DFT results

According to HSE06, InZnTiHf (space group P4mm) has a volume of 18.5 Å³ per atom.
At the PET-OMAD-S (machine-learned potential) level, In2B2P3Sb (space group R3m) shows a volume of 19.7 Å³ per atom.
According to PBEsol, L12 ZrAl3 (space group Pm-3m) has a density of 4.245 g/cm³, a mean distance to the nearest neighbour of 2.877 Å, a lattice constant a of 4.069 Å and a mean distance from the Al site to its 12 nearest neighbours of 2.877 Å. Experimentally, it has a = 4.08 Å. Experimentally, ZrAl3 (tetragonal, I4/mmm) has a density of 4.1 g/cm³.
At the r2SCAN+rVV10 level, AlBN2 (space group Pm) (+3.6% biaxial strain in the (100) plane) shows a lowest optical phonon at the zone centre (negative if imaginary) of 281.0 cm⁻¹.
At the MACE-MPA-0 (machine-learned potential) level, AlNiRuTi (space group P4mm) (remark: without LO-TO splitting) shows a highest zone-center phonon of 347 cm⁻¹.
At the LDA level, antifluorite Li2S (space group Fm-3m) shows a volume of 14.4 Å³ per atom. Experiment gives it a volume of 15.62 Å³/atom (diffraction).
According to PET-OMAD-S (machine-learned potential), Cu6Si2N (space group Fm-3m) has a longitudinal speed of sound in a polycrystal of 5.254 km/s, a transverse speed of sound in a polycrystal of 2.255 km/s and an elastic Debye temperature of 335.4 K.
At the r2SCAN level, Rb2SCl4IBr (space group I4mm) shows a density of 3.316 g/cm³, a mean distance to the nearest neighbour of 2.686 Å, a lattice constant a of 7.447 Å, a lattice constant c of 9.960 Å and a mean distance from the Rb site to its 12 nearest neighbours of 3.666 Å.
According to PBEsol, FeMgF6 (space group R-3) ((0001) biaxial strain, ε_∥ = +2.4%, ε_⊥ = 0) (remark: without LO-TO splitting) has a highest zone-center phonon of 616 cm⁻¹.
At the PBEsol level, monoclinic strontium carbide (remark: without LO-TO splitting) shows a highest zone-center phonon of 1872 cm⁻¹. Measurements on SrC2 (I4/mmm) find a highest zone-centre phonon of 1852 cm⁻¹ (Raman).
According to LDA, Ca2MgNBi (space group P4/mmm) has a volume of 20.2 Å³ per atom.
At the PBEsol level, Zn2HgCd3TeSe5 (space group Cm) shows a bulk modulus of 53 GPa.
At the r2SCAN level, PtIrScAl (space group F-43m) shows a volume of 15.5 Å³ per atom.
According to PBEsol, Nd2Ni2GeSi (space group P-6m2) has a formation energy of -0.69 eV per atom.
At the rMGGAC level, barium oxide (space group P6_3/m) shows a calculated smallest direct gap of 1.994 eV. Experiment gives BaO (NaCl type, Fm-3m) a smallest direct gap of 3.98 eV (single crystal, 2 K, direct gap at X point).
According to RPA@r2SCAN, RhTa (space group P4/mmm) has a formation energy of -0.47 eV per atom.
According to HSE06, scandium nitride (space group P-6m2) has a volume of 11.6 Å³ per atom. As measured, ScN (Fm-3m) has a volume of 11.39 Å³/atom (diffraction).
According to optB88-vdW, Sn3PbTe4 (space group Cmmm) has a volume of 33.6 Å³ per atom.
According to HISS, Ga3Ru2 (space group I4/mmm) (-0.75% [100] uniaxial strain) has a density of states within about 0.2 eV of the Fermi level of 0.227 states/eV per atom, an energy relative to the unstrained cell of 0.665 meV/atom and a uniaxial stress, positive in tension of -2.066 GPa.
According to HSE06, ZnYPO (space group R-3m) ([1-100], [11-20] shear strain component = +2.25%) has a calculated band gap of 1.92 eV.
According to PBEsol, ordered Ba0.25Ca0.75O (space group Cmmm) (remark: without LO-TO splitting) has a highest zone-center phonon of 486 cm⁻¹.
According to LDA, Ru2PbO6 (space group P-31m) has a volume of 12.6 Å³ per atom.
According to PET-OMat-S (machine-learned potential), chalcopyrite zinc silicon nitride ((110) plane strained biaxially by -1%) has an energy relative to the unstrained cell of 2.714 meV/atom and a mean in-plane stress, positive in tension of -4.131 GPa.
According to PBEsol, GaAuYLi (space group F-43m) (remark: doubtful) has a static dielectric constant of 26.9.